r2SCAN predicts that ordered Ta0.25Nb0.75Zn (I4mm) has a volume of 16.7 Å³ per atom.
PBEsol predicts that ZrScP2 (R-3m) has a bulk modulus of 124 GPa.
r²SCAN+D3(BJ) predicts that bromine-site selenium in HfCl2Br2 (P2/c) (1-in-12 replacement) has a lattice constant a of 6.345 Å, a lattice constant b of 7.989 Å, a lattice constant c of 6.202 Å, a mean distance from the doped site to its nearest neighbour of 2.496 Å and a change in volume per atom of 0.099 %.
HSE06 predicts that a (010) slab of CoFe3Mn (Imm2) (3.5 Å slab) (remark: doubtful: the result may owe much to the strain of another method's geometry) has a net magnetic moment of 2.99 μB per atom.
HSE06 predicts that ordered Sn0.5Ge2.5N4 (I-4) has a calculated widest gap near the Fermi level of 2.836 eV and a calculated gap between filled and empty levels of 2.836 eV.
r²SCAN+SOC gives Mo9Ta2 (P-1) a calculated band gap of 0.00 eV.
r²SCAN+SOC predicts that Nb5Se4 (I4/m) has a density of states within about 0.4 eV of the Fermi level of 0.516 states/eV per atom.
HSE06 gives a neutral bromine vacancy (site 1 of 2) in In2ScKBr6 (R3) (supercell size: 30 atoms) (remark: doubtful: a hybrid seldom loses a moment, so this one has probably kept a false state from its start) a calculated widest gap near the Fermi level of 2.501 eV, a calculated gap between filled and empty levels of 0.000 eV, a net spin moment of the cell of 0.000 μB and a largest spin moment on one atom of 0.004 μB.
OFR2 predicts that a neutral Li interstitial in MgPb6S7 (P-1) (28-atom cell, from the pure elements) (remark: doubtful: it includes the strain energy of another functional's geometry) has a formation energy of -0.19 eV.
HSE06 predicts that a (0001) film of Rh2Ni3 (about 10 Å thick ({111} on the underlying cubic axes), with Cu for the outermost Ni) has a calculated band gap of 0.00 eV.
PET-MAD-S 1.6 (machine-learned potential) gives ordered Ba0.5Sr3.5PbTe5 (Amm2) a highest zone-centre vibration of the computed cell of 142.1 cm⁻¹ and an energy of mixing from Sr4PbTe5 and Ba4PbTe5 in the I4/mmm structure of 6.037 meV/atom.
HSEsol gives Nb3Ti3Si4 (Amm2) a density of states within about 0.4 eV of the Fermi level of 0.260 states/eV per atom.
MACE-MPA-0 (machine-learned potential) predicts that MoPAs (Cmc21) has a volume of 15.6 Å³ per atom.
HSE06 predicts that the (10-10) surface of Mg2Ni3As (P63/mmc) (4.3 Å film) has a work function of 3.86 eV.
TPSS predicts that a (11-20) slab of SrLi2Se2 (P-3m1) (8.6 Å slab) has an ionization potential of 4.80 eV.
r²SCAN+SOC gives neutral niobium on the hafnium site in NbZr3HfN5 (I4mm) (50-atom host supercell, chemical potentials taken from the elemental phases) (remark: doubtful: it includes the strain energy of another functional's geometry) a formation energy of 1.35 eV.
PBEsol gives oxygen-site selenium (site 3 of 4) in AlLa3O6 (Cmc21) (1-in-24 replacement) a substitution energy of 3.92 eV.
PBEsol gives purple plague (AuAl2) (Fm-3m) a density of states within about 0.4 eV of the Fermi level of 0.295 states/eV per atom.
mBEEF predicts that a (010) slab of HgAg2SiSe3Te (Cm) (12.5 Å slab) (remark: doubtful: it includes the strain energy of another functional's geometry) has a surface energy of 0.18 J/m².
r2SCAN gives a (110) slab of AlNiCoNb (F-43m) (8.3 Å slab) a surface energy of 2.20 J/m².
PBEsol predicts that the (110) surface of ZrNiBi (F-43m) (4.4 Å film) has a work function of 4.06 eV.
r²SCAN+D3(BJ)-ATM predicts that a neutral gallium vacancy (4-fold site) in Ga2Zn2Y (P4/nmm) (supercell size: 30 atoms) has a density of states within about 0.4 eV of the Fermi level of 0.285 states/eV per atom.
r2SCAN predicts that ZnCuRhHf (F-43m) has a volume of 15.0 Å³ per atom.
r2SCAN gives Bi2O2S (Pnnm) a lattice constant a of 3.923 Å, a lattice constant b of 11.97 Å, a lattice constant c of 3.853 Å, a density of 8.849 g/cm³, a mean distance to the nearest neighbour of 2.373 Å and a mean distance from S to its 20 nearest neighbours of 3.515 Å. As measured, it has a = 3.874 Å (X-ray diffraction, on the paper's own axes).